DFT results

TiSSe4O12 (P-1) by r²SCAN → computed smallest direct gap 1.903 eV
BiSr2AsO2Te3 (Cm) by GGA-PBEsol → computed smallest direct gap 1.106 eV
Bi2Cd3S2Cl8 (C2/m) by r2SCAN+D3(BJ) → computed smallest direct gap 3.124 eV
α-As2Te3, +1.5% [001]/[010] shear strain by rev-vdW-DF2 → computed smallest direct gap 0.434 eV [experiment: unstrained As2Te3 (C2/m): band gap 1.0 eV (298 K)]
C10H18Br2N4S2Sn (P-1), uniaxially strained by -2.4% along [010] by rVV10 (remark: doubtful: the cells may differ in a second way, such as a distortion that only some of them made, so their differences needn't come from the stated change) → computed smallest direct gap 3.174 eV
Ag3AlGa2S6 (P31c), +2.4% uniaxial strain along [11-20], other dimensions held by r²SCAN → computed smallest direct gap 1.590 eV
RaAs2O6 (P-31m), uniaxially strained by +0.8% along [1-100] by SOGGA → computed smallest direct gap 3.540 eV
Mg2Pb4Se5Te (P-3m1), +2.4% equibiaxial strain in (11-20) by DD-RSH-CAM → computed smallest direct gap 0.972 eV
scheelite-type CaMoO4 (I41/a), +4.5% shear strain between [110] and [001] by ωB97X → computed smallest direct gap 10.20 eV [experiment: unstrained CaMoO4 (I41/a): band gap 3.87 eV (powder, optical band gap)]
Bi2Ca2Sr2Se (I4/mmm), at 1 gigapascals by ωB97X → computed smallest direct gap 4.410 eV, median energy of the optical transitions 6.986 eV
Zn3Cd3SeTe5 (P3m1) by GGA-PBEsol → computed smallest direct gap 0.281 eV
HfRb2Cl4Br2 (C2/m) by r2SCAN0 → computed smallest direct gap 6.021 eV
TiFe4Si3 (P4/mmm) by HSE06 → computed smallest direct gap 1.101 eV
NbTaCs6S8 (P-43m) by HLE17 → computed smallest direct gap 2.861 eV
LaY3Ge2Mo2O16 (C2) by r²SCAN → computed smallest direct gap 2.635 eV
C10F8 (P21/c) by vdW-DF3-opt1 → computed smallest direct gap 2.986 eV
scheelite-type LaAsO4, in the unit cell of LaSbO4 by HSE06 → computed smallest direct gap 5.862 eV
SnAg2BaSe4 (I-42m) by HSE06 → computed smallest direct gap 1.641 eV
ordered Sn0.5Si1.5O3 (R3) by HSE06 → computed smallest direct gap 2.990 eV, hole mass (harmonic mean over directions) 0.490 m_e
HfSiO4 (F-43m), [110] axis strained by +2.4%, remaining dimensions unchanged by HSE06 → computed smallest direct gap 6.222 eV
α-PbO2-type SnO2 (Pbcn), -3% biaxial strain in the (100) plane by HSE06 → computed smallest direct gap 3.266 eV, hole mass (harmonic mean over directions) 1.504 m_e, median energy of the optical transitions 11.21 eV [experiment: SnO2 (Pbcn): band gap 3.74 eV (film, optical transmission)]
NaClF6 (R-3m) by DD-RSH-CAM → computed smallest direct gap 7.186 eV
Zn2PbMgSe4 (I-42m), in the unit cell of MgCdZn2Se4 by HSE06 → computed smallest direct gap 2.594 eV
Zn4MgS3Te2 (R3m) by r2SCAN0 → computed smallest direct gap 2.263 eV
Zn3Be3Se4Te2 (P3m1) by TM → computed smallest direct gap 1.313 eV
InSb3S2Te4 (Pm) by GW (G0W0@HSE06) → computed smallest direct gap 1.135 eV
BeCdSeTe (R3m) by HSE06 → computed smallest direct gap 1.282 eV
C6H15N3O7 (P2_1), at 1 gigapascals by HSE06+D3(BJ) → computed smallest direct gap 5.493 eV
AlRbP (C2/m), uniaxially strained by +1.6% along [010] by HSE06 → computed smallest direct gap 1.552 eV, hole mass (harmonic mean over directions) 0.461 m_e, energy relative to the unstrained cell 1.355 meV/atom, uniaxial stress, positive in tension 1.046 GPa
TiLi2Ag2S4 (I-42m), [001] axis strained by +2%, remaining dimensions unchanged by HSE06 → computed smallest direct gap 3.253 eV, median energy of the optical transitions 5.964 eV
C10H4Cl2N2S (P-1), at 6 gigapascals by GW (G0W0@r2SCAN) → computed smallest direct gap 2.494 eV
Sn2Ge2SeSTe2 (Pm) by GGA-PBEsol (remark: doubtful: the gap is so narrow that the bands may be crossed or inverted) → computed smallest direct gap 0.154 eV